Computed values

NaAg3Te2 (P-3m1)
functional: HSEsol
calculated band gap: 1.73 eV

SrHfO$_3$ (strontium hafnate) (Im$\bar{3}$)
functional: HSE06 hybrid DFT
calculated band gap: 5.56 eV
expt.: SrHfO3 (cubic perovskite, Pm-3m): band gap = 6.1 eV

orthorhombic MnCu$_2$GeS$_4$
functional: r²SCAN+rVV10
ρ$_{calc}$: 4.23 g/cc
formation energy ΔE$_{cp}$ relative to the most competing phases: 2 meV per atom
cohesive energy E$_c$: 4.10 eV atom⁻¹
expt.: density = 4.087 g/cm³ (orthorhombic, X-ray density)

LiGeTaO$_5$ (Cc)
functional: r2SCAN meta-GGA
V/N: 12.8 Å^3/atom
expt.: LiGeTaO5 (C2/c): volume = 12.53 Å³/atom (293 K, diffraction)

BeU$_4$Si$_3$ (Pm)
functional: r2SCAN meta-GGA
largest atomic magnetic moment: 1.18 μB
saturation magnetic polarisation J$_s$: 0.00 T
abs(P(E$_F$)): 0.0 %

RbPbSb (P-4m2)
functional: r²SCAN+rVV10
V/N: 38.5 Å^3/atom

Ca2AlNbO6 (P21/c)
functional: r2SCAN meta-GGA
net spin moment: 0.00 μB/atom

BaLu2ZnO5 (Pnma)
functional: HSE06 hybrid DFT
calculated direct band gap: 4.65 eV